DFT results

* In2SnGeTe4 (P1): DFT-r2SCAN (remark: doubtful: it includes the strain energy of another functional's geometry) energy relative to the P2/m ordering -0.986 meV atom⁻¹
* B2 PdMn: DFT-r2SCAN (remark: not the ground state) mean atomic volume 15.1 Å³/atom [measured: volume = 15.63 Å³/atom (diffraction)]
* monoclinic GaBr2I (C2/m): DFT-r2SCAN calculated E_g (direct) 2.309 eV
* monoclinic C16H28N2O2Zn (C2): rev-vdW-DF2 (remark: doubtful: it includes the strain energy of another functional's geometry) formation energy per atom -0.20 eV/atom
* orthorhombic SnHg2STeSe (Cmcm): PET-OMat-S (machine-learned potential) minimum optical phonon frequency ω_min at the Γ point (imaginary modes negative) -87.21 1/cm
* rhombohedral W6AgSe8 (tungsten silver selenide) (R-3), constrained to the Cr6AgSe8 lattice: DFT-r2SCAN average distance from each atom to its closest neighbor 2.469 Å, avg. NN distance at the W site (9 neighbors) 2.617 Å
* cubic LiTiCoSn intermetallic (F-43m), constrained to the LiTiRhSn lattice: optPBE-vdW total magnetic moment per atom 0.00 Bohr magnetons per atom
* orthorhombic ordered W0.5Mo0.5Te2 (Cmm2): DFT (LDA) (remark: doubtful: it includes the strain energy of another functional's geometry) formation energy per atom -0.18 eV/atom